First-principles data

According to PBEsol, Zn3Ga2Se6 (R3) (+2% biaxial strain in the (10-10) plane, other dimensions held) (remark: doubtful: two programs disagree under PBEsol) has a hole eff. mass (directional harmonic avg.) of 0.367 m₀.

At the PBEsol level, Co₆FeGe (P6̄m2) shows a density of states within about 0.2 eV of the Fermi energy of 1.146 states/eV per atom, a spin polarisation near the Fermi level of -53.00 %, a largest on-site spin moment of 2.395 Bohr magnetons, a magnetocrystalline anisotropy energy E_MCA (positive favors an easy axis) of -0.109 meV per atom, a magnetocrystalline anisotropy energy density (positive for an easy axis) of -1.636 MJ/m³ and an orbital magnetic moment μ_L of the most magnetic species of 0.053 Bohr magnetons.

According to LDA, hexagonal WC (P6̄m2) (-3% uniaxial strain parallel to [112̄0]) has a density of states within about 0.2 eV of the Fermi energy of 0.116 states/eV per atom.

According to MACE-MPA-0 (machine-learned potential), β-TaLi₃O₄ (C2/c) (-1% uniaxial strain parallel to [001]) has an average volume per atom of 9.7 Å³/atom. As measured, unstrained TaLi3O4 (C2/c) has a volume of 9.43 Å³/atom (293 K, diffraction).

At the mBEEF level, CdAl2HfO6 (P-6m2) shows a formation energy of -2.31 eV per atom.

At the PBEsol level, double perovskite Sr2AlTaO6 (Fm-3m) (+1% biaxial strain in the (110) plane) shows an absorption edge at α = 10 μm⁻¹ of 4.333 eV, a R at 589 nm of 14.89 %, a n(589 nm) of 2.257, a k (589 nm) of 0.000, a n(193 nm) of 2.004 and a k (193 nm) of 0.664.

According to HSE06, 2H-WTe₂ (P6₃/mmc) (external pressure of 4 GPa) has an absorption edge at α = 10 μm⁻¹ of 1.848 eV, a R at 589 nm of 44.14 %, a n(589 nm) of 4.681, a k (589 nm) of 1.117, a n(193 nm) of 1.702 and a k (193 nm) of 2.724.

According to r2SCAN, GaBSbAs (Pmm2) has a formation energy of 0.10 eV per atom.